{"compound": "rhombohedral RuNb2Ti2", "space_group": "R-3m", "method": "MACE-MPA-0 (machine-learned potential)", "remark": "without LO-TO splitting", "top optical phonon [cm-1]": 245}
{"compound": "trigonal Cd3STe2", "space_group": "P3m1", "method": "r2SCAN meta-GGA", "remark": "without LO-TO splitting", "top optical phonon [cm-1]": 262}
{"compound": "CaZnO2", "space_group": "Cmcm", "method": "r2SCAN meta-GGA", "remark": "without LO-TO splitting", "top optical phonon [cm-1]": 642}
{"compound": "tetragonal ZnNaAsO4", "space_group": "I-4", "system": "+2% uniaxial strain along [100]", "method": "DFT (PBEsol)", "remark": "without LO-TO splitting", "top optical phonon [cm-1]": 806}
{"compound": "CaMgSe2", "space_group": "R-3m", "method": "r2SCAN meta-GGA", "remark": "without LO-TO splitting", "top optical phonon [cm-1]": 290}
{"compound": "SrTl", "space_group": "Pm-3m", "system": "on the lattice of SrCd", "method": "PET-OMAD-S (machine-learned potential)", "remark": "without LO-TO splitting", "top optical phonon [cm-1]": 98}
{"compound": "triclinic KSeO4", "space_group": "P-1", "method": "r2SCAN meta-GGA", "remark": "without LO-TO splitting", "top optical phonon [cm-1]": 963}
{"compound": "monoclinic TiZrPb2O6", "space_group": "Cm", "system": "-4.5% biaxial strain in the (010) plane, other dimensions held", "method": "r2SCAN meta-GGA", "remark": "without LO-TO splitting", "top optical phonon [cm-1]": 851}
{"compound": "VMo2W3", "space_group": "P4/mmm", "method": "DFT (PBEsol)", "remark": "without LO-TO splitting", "top optical phonon [cm-1]": 320}
{"compound": "cubic AlCuYCa", "space_group": "F-43m", "method": "PET-OMat-S (machine-learned potential)", "remark": "without LO-TO splitting", "top optical phonon [cm-1]": 241}
{"compound": "InNbO4", "space_group": "F-43m", "system": "on the lattice of YNbO4", "method": "r²SCAN+D3(BJ)", "remark": "without LO-TO splitting", "top optical phonon [cm-1]": 879, "observed": "unstrained InNbO4 (P2/c): highest zone-centre phonon 817 cm⁻¹ (powder, Raman spectroscopy)"}
{"compound": "rhombohedral PbGa2Br6", "space_group": "R3", "method": "PET-OMat-S+D3(BJ) (machine-learned potential)", "remark": "without LO-TO splitting", "top optical phonon [cm-1]": 304}
{"compound": "tetragonal InCu2Sr2Si", "space_group": "P4mm", "method": "HSE06 hybrid DFT", "remark": "without LO-TO splitting", "top optical phonon [cm-1]": 255}
{"compound": "orthorhombic AuIrTa", "space_group": "Imm2", "method": "HSE06 hybrid DFT", "remark": "without LO-TO splitting", "top optical phonon [cm-1]": 178}
{"compound": "trigonal Zn5S4Te", "space_group": "P3m1", "system": "-1% uniaxial strain along [1-100]", "method": "r2SCAN meta-GGA", "remark": "without LO-TO splitting", "top optical phonon [cm-1]": 341}
{"compound": "rhombohedral AlIn3Sb2As2", "space_group": "R3m", "method": "r2SCAN meta-GGA", "remark": "without LO-TO splitting", "top optical phonon [cm-1]": 347}
{"compound": "orthorhombic Ag3Zr2Ge", "space_group": "Pmm2", "method": "DFT (PBEsol)", "remark": "without LO-TO splitting", "top optical phonon [cm-1]": 218}
{"compound": "stannite CuZn2InS4", "space_group": "I-42m", "system": "+1.6% uniaxial strain along [110]", "method": "r2SCAN meta-GGA", "remark": "without LO-TO splitting", "top optical phonon [cm-1]": 333}
{"compound": "orthorhombic Ag2O3", "space_group": "Fdd2", "system": "+3% uniaxial strain along [001]", "method": "DFT (PBEsol)", "remark": "without LO-TO splitting", "top optical phonon [cm-1]": 576}
{"compound": "C11b MoGe2", "system": "-3.6% uniaxial strain along [100]", "method": "PET-MAD-S 1.6 (machine-learned potential)", "remark": "without LO-TO splitting", "top optical phonon [cm-1]": 249}
{"compound": "trigonal Ni2Pt7", "space_group": "P-31m", "system": "+2.4% biaxial strain in the (11-20) plane, other dimensions held", "method": "r2SCAN meta-GGA", "remark": "without LO-TO splitting", "top optical phonon [cm-1]": 176}
{"compound": "rhombohedral ZnHg3Se4", "space_group": "R3m", "system": "+2% biaxial strain in the (11-20) plane", "method": "r2SCAN meta-GGA", "remark": "without LO-TO splitting", "top optical phonon [cm-1]": 206}
{"compound": "orthorhombic PdRb2F2Cl2", "space_group": "Pmm2", "method": "DFT (PBEsol)", "remark": "without LO-TO splitting", "top optical phonon [cm-1]": 454}
{"compound": "TaP4", "space_group": "C2/c", "method": "DFT (PBEsol)", "remark": "without LO-TO splitting", "top optical phonon [cm-1]": 496}
{"compound": "monoclinic AgKH2", "space_group": "C2/m", "method": "r2SCAN meta-GGA", "remark": "without LO-TO splitting", "top optical phonon [cm-1]": 1197}
{"compound": "hexagonal TiScN", "space_group": "P-6m2", "method": "PET-OMAD-S (machine-learned potential)", "remark": "without LO-TO splitting", "top optical phonon [cm-1]": 644}
{"compound": "La2BiSb", "space_group": "P4/mmm", "method": "HSE06 hybrid DFT", "remark": "without LO-TO splitting", "top optical phonon [cm-1]": 124}
{"compound": "tetragonal Ta2W2Si7Ge", "space_group": "I4mm", "method": "r2SCAN meta-GGA", "remark": "without LO-TO splitting", "top optical phonon [cm-1]": 410}
{"compound": "tetragonal PtBaRb2O4", "space_group": "I-4m2", "method": "HSE03", "remark": "without LO-TO splitting", "top optical phonon [cm-1]": 728}
{"compound": "monoclinic Sc2Ag2S3Se", "space_group": "C2", "system": "+1% biaxial strain in the (001) plane", "method": "r2SCAN meta-GGA", "remark": "without LO-TO splitting", "top optical phonon [cm-1]": 347}
{"compound": "tetragonal Al3NiCoRu", "space_group": "P4mm", "system": "+1% biaxial strain in the (110) plane", "method": "HSE06 hybrid DFT", "remark": "without LO-TO splitting", "top optical phonon [cm-1]": 403}
{"compound": "monoclinic AlNaSe2", "space_group": "C2", "system": "-2.4% uniaxial strain along [010]", "method": "r2SCAN meta-GGA", "remark": "without LO-TO splitting", "top optical phonon [cm-1]": 443}